Simulation summary

formula; space group; system; method; computed lowest direct band-gap energy E_dir [eV]; measured
HfSnS3O; Cm; +1.2% uniaxial strain along [010]; DFT (r2SCAN); 0.839; -
tetragonal NbTaLi2O6; P4/m, tetragonal; -; GW (G0W0 from PBE); 3.451; -
4H-ZnS; -; +0.8% biaxial strain in the (0001) plane; HSE06@PBE; 3.384; unstrained ZnS (4H, P63mc): band gap = 3.85 eV
monoclinic InScN2; Cm, monoclinic; -0.75% uniaxial strain along [010]; DFT-PBE; 1.430; -
chalcopyrite GaAgSe2; -; -3.6% biaxial strain in the (001) plane; HSE06@PBE; 1.335; unstrained GaAgSe2 (I-42d): band gap = 1.76 eV (single crystal, 295 K, optical absorption edge)
tetragonal TiZrBa2O6; P4/mmm, tetragonal; -; hybrid DFT (HSE06); 3.528; -
trigonal Hf3SSe5; P3m1, trigonal; -; GW (G0W0 from PBE); 2.035; -
orthorhombic SiC; Imm2, orthorhombic; -; hybrid DFT (HSE06); 2.697; SiC (3C, F-43m): smallest direct gap = 6.0 eV (298 K)
orthorhombic ZrNBr; Pmmn, orthorhombic; -1.6% biaxial strain in the (001) plane; r2SCAN+D3(BJ); 2.376; -
wurtzite GaP; P63mc; -0.8% uniaxial strain along [0001]; GW (G0W0 from PBE); 1.956; GaP (wurtzite, P63mc): band gap = 2.13 eV (nanostructure, 4 K)
rhombohedral GaScO3; R3c, rhombohedral; on the lattice of ScAlO3; DFT (r2SCAN); 5.255; -
rhombohedral SnZnN2; R-3m, rhombohedral; -; optB88-vdW; 0.454; -
monoclinic GaIn2Se3; C2/m, monoclinic; -; DFT (LDA); 1.014; -
alpha-LiAlO2; R-3m; -; DFT (LDA); 6.238; -
rhombohedral BiAg3Se3; R3c, rhombohedral; -; mBJ; 1.517; -
Cu3Ga2AlO6; C2/m; -; PBE0; 3.354; -